Simulation summary

D03 Fe3Al, uniaxially strained by -0.75% along [110] / GGA-PBEsol / volume: 11 A^3/atom
C2N2S (space group Pbca) / r2SCAN+D3(BJ)-ATM / volume: 17 A^3/atom [experiment: volume 18.88 Å³/atom (diffraction)]
C14H18Br2At2N2 (space group P-1), uniaxially strained by +1.5% along [100] / GGA-PBEsol / volume: 13 A^3/atom
Ni2Se3 (space group R-3), ε_biax = -1% in the (0001) plane / GGA-PBEsol / volume: 16 A^3/atom
HfGeSeTe3 (space group Cmc2_1), under 6 GPa pressure / r2SCAN+D3(BJ) / volume: 25 A^3/atom
Ga4NP2As (space group Cm), uniaxially strained by +3% along [001] / PET-OMat-S (machine-learned potential) / volume: 19 A^3/atom
BaS (space group P63/mmc) / PET-OMat-S (machine-learned potential) / volume: 33 A^3/atom [experiment: BaS (Fm-3m): volume 32.58 Å³/atom (diffraction)]
La4Al3 (space group R-3) / GGA-PBEsol / volume: 27 A^3/atom
ZrTaNb (space group P3m1), ε_biax = -1.2% in the (0001) plane / SevenNet-0 (machine-learned potential) / volume: 20 A^3/atom
C20H14N2S6 (space group P21/c), at 4.5 GPa / r2SCAN+D3(BJ)-ATM (remark: doubtful: the cell isn't fully relaxed) / volume: 10 A^3/atom [experiment: C20H14N2S6 (P21/c) at ambient pressure: volume 12.11 Å³/atom (271 K, diffraction)]
Au2InBS4 (space group I-4) / HSE / volume: 20 A^3/atom
Li2PtH6 (space group Fm-3m), uniaxially strained by +1% along [110] / MACE-MPA-0+D3(BJ) (machine-learned potential) / volume: 8 A^3/atom